Task: estimate the PBE result for NaSr3BiO6 (R-3c) (+1.2% uniaxial strain along [1-100]).
Answer: mean atomic volume 15.9 Å³ per atom

Task: estimate the LDA result for ordered W₀.₅Mo₀.₅S₂ (P6̄m2) (+2% biaxial strain in the (0001) plane).
Answer: mean atomic volume 17.5 Å³ per atom

Task: estimate the PBE+D4 result for Ga₃P₂As (I4̄m2).
Answer: mean atomic volume 21.1 Å³ per atom

Q: What does PBE give for BaSr₂P₂O₈ (R3̄m) (+3% biaxial strain in the (0001) plane)?
A: The mean atomic volume is 14.5 Å³ per atom.

Q: What does r2SCAN give for AlV2O4 (Fd-3m) (started as Fd-3m)?
A: The mean atomic volume is 10.2 Å³ per atom.
In the lab, AlV2O4 (Fd-3m) shows a volume of 9.82 Å³/atom (diffraction).

Task: estimate the PBEsol result for In2GaAl2P5 (R3m) (-0.5% biaxial strain in the (10-10) plane).
Answer: mean atomic volume 22.1 Å³ per atom

Q: What does PBEsol give for YHfZr3AlN2 (P3m1)?
A: The mean atomic volume is 17.4 Å³ per atom.

Task: estimate the PET-OMat-S (machine-learned potential) result for Na₂Zn₂CSe (P4mm) (+1.2% uniaxial strain along [001]).
Answer: mean atomic volume 18.6 Å³ per atom

Task: estimate the PBEsol result for InAl7N8 (Cm).
Answer: mean atomic volume 11.0 Å³ per atom

Task: estimate the r2SCAN result for YScAl₄N₆ (Cm).
Answer: mean atomic volume 12.0 Å³ per atom

Q: What does PBE give for MnSeO₄ (Cmcm) (no spin)?
A: The mean atomic volume is 12.2 Å³ per atom.
When MnSeO4 (Pnma) is measured, the volume is 13.39 Å³/atom (diffraction).

Task: estimate the PET-MAD-S 1.6 (machine-learned potential) result for SnSi5 (Amm2).
Answer: mean atomic volume 22.3 Å³ per atom

Q: What does PBE+D3(BJ) give for ordered W₀.₅Mo₀.₅Se₂ (P6̄m2) (+2.4% biaxial strain in the (0001) plane)?
A: The mean atomic volume is 20.6 Å³ per atom.

Task: estimate the PBEsol result for RuCo₃PdSi₁₀ (Cm) (at 12 GPa).
Answer: mean atomic volume 12.7 Å³ per atom

Task: estimate the r²SCAN+D3(BJ) result for TaMo₃S₈ (P6̄m2).
Answer: mean atomic volume 18.3 Å³ per atom

Q: What does PET-OMAD-S (machine-learned potential) give for ordered Ta₀.₅Nb₀.₅P (P4/mmm)?
A: The mean atomic volume is 15.8 Å³ per atom.